MS2 predicts that ordered Cd$_{0.5}$Zn$_{0.5}$Te (P$\bar{4}$m2) (-1.6% uniaxial strain along [001]) has a cell volume per atom of 30.8 Å3/atom.
PBE predicts that CuInAl (Amm2) (+1% uniaxial strain along [100]) has a cell volume per atom of 17.7 Å3/atom.
r²SCAN predicts that PbSnO$_{2}$ (R3m) (+3% biaxial strain in the (0001) plane) has a cell volume per atom of 18.7 Å3/atom.
PBEsol predicts that SiO$_{2}$ (I4$_{1}$/amd) has a cell volume per atom of 8.7 Å3/atom. Measurements on SiO2 (P3121) find a volume of 12.56 Å³/atom (diffraction).